At the r²SCAN level, BaCsGa2Sn2 (space group #194) shows an atomic volume of 35 Å³ per atom.
According to r2SCAN+rVV10, Ag3KS3Tl2 (space group #11) has a crystal density of 6.40 g/cm3 and a cohesive energy E_c of 3.12 eV per atom.
According to r²SCAN, O7V6 (space group #225) has a heat of formation of -2.4 eV per atom.
According to r²SCAN, V2TcSi (space group Ama2) has an atomic volume of 13 Å³ per atom.
At the GGA-PBE level, Nd4N2S3 (space group Pnnm) shows a heat of formation of -1.8 eV per atom.
At the r²SCAN level, AsBaCd (space group #63) shows a heat of formation of -0.7 eV per atom.
At the r2SCAN+rVV10 level, BrLi7N2 (space group #38) shows a crystal density of 2.05 g/cm3 and a cohesive energy E_c of 2.89 eV per atom.
According to r2SCANh, LiNO3 (space group #167) has a calculated lowest direct bandgap of 5.17 eV, a crystal density of 2.44 g/cm3 and an E_hull (compound itself excluded from the hull) of -264 meV atom⁻¹. Experiment gives LiNO3 (R-3c) a density of 2.38 g/cm³ (hexagonal).
At the r2SCAN+rVV10 level, Ca2Ga2H2O8Si (space group #121) shows a calculated bandgap of 4.3 eV.
According to r2SCAN+U, FeO (space group #14) has an atomic volume of 13 Å³ per atom. As measured, FeO (R-3m) has a volume of 10.05 Å³/atom (10 K, diffraction).
At the r²SCAN level, CuPt2Zn (space group #123) shows a rigidity modulus of 65 GPa and a tensile modulus of 177 GPa.
According to HSE06, F6MgSi (space group #225) has a calculated lowest direct bandgap of 9.97 eV and a crystal density of 2.80 g/cm3.
At the GGA-PBE level, Br3La2N (space group #72) shows a heat of formation of -1.9 eV per atom.
According to r2SCAN+rVV10, CsLi2TaS4 (space group Ama2) has a crystal density of 3.43 g/cm3, an E_hull (compound itself excluded from the hull) of 27 meV atom⁻¹ and a cohesive energy E_c of 4.50 eV per atom.
At the PBEsol+DMFT at 600 K level, CuO3Sr2 (space group #71) (double counting: following, kelvin: 600) shows a proportion of states on the magnetic ions at that gap's poorer edge of 47 %.
According to r2SCAN+rVV10, FOV (space group #14) has a heat of formation of -3.0 eV per atom.
At the r2SCAN+U level, F6NiTc (space group #148) shows a net magnetic moment μ of 0.1 μ_B/atom.
At the r²SCAN level, Co2SnGeS6 (space group P42cm) shows a net magnetic moment μ of 0.0 μ_B/atom.
At the r2SCAN+rVV10 level, Mn2SiTe4 (space group #49) shows a crystal density of 4.92 g/cm3, an E_hull (compound itself excluded from the hull) of 36 meV atom⁻¹ and a cohesive energy E_c of 3.44 eV per atom.
According to GGA-PBE, Rb4CrS4 (space group P-421c) has a calculated lowest direct bandgap of 0.95 eV.
According to r²SCAN, tetragonal CuFe2O4 (space group #141) has a heat of formation of -1.3 eV per atom. In the lab, CuFe2O4 (phase not stated) shows a formation enthalpy of -230.69 kcal/mol (single crystal, 298 K).
According to r2SCAN+U, Ti2VF9 (space group P2/m) has a crystal density of 2.68 g/cm3 and an E_hull (compound itself excluded from the hull) of 14 meV atom⁻¹.
At the r2SCAN+rVV10 level, BiPtS (space group #15) shows an atomic volume of 24 Å³ per atom.
According to r²SCAN, AgPbSbS3 (space group P21/c) has a net magnetic moment μ of 0.0 μ_B/atom.
At the r2SCAN+rVV10 level, K2NiSe2 (space group Immm) shows a crystal density of 3.91 g/cm3, an E_hull (compound itself excluded from the hull) of -10 meV atom⁻¹ and a cohesive energy E_c of 3.40 eV per atom.
According to r2SCAN+rVV10, BaRhN (space group P63/mmc) (no spin) has a crystal density of 5.53 g/cm3, a cohesive energy E_c of 4.85 eV per atom and a N(E_F) of 0.138 per eV per atom.
At the r²SCAN level, Co3Ge (space group #225) shows a rigidity modulus of 81.4 GPa and a tensile modulus of 215 GPa.
At the r2SCAN+U level, Co2B2O5 (space group P-1) shows a net magnetic moment μ of 0.0 μ_B/atom.
According to r2SCAN+rVV10, HP-B3O5Rb has a rigidity modulus of 54.6 GPa and a tensile modulus of 132 GPa.
At the r²SCAN level, Cd2IrNa3O6 (space group #12) shows a heat of formation of -1.4 eV per atom.
According to GGA-PBE, AlGeW6 (space group #200) has a net magnetic moment μ of 0.0 μ_B/atom.
At the r²SCAN level, Cd3Lu (space group #63) shows a calculated bandgap of 0.0 eV.